Tb2AuAl6Si4 (R-3m): theory against experiment

Volume. Calculations give 19.64 Å³/atom with DFT (r2SCAN). Measurements give 19.61 Å³/atom (293 K, diffraction).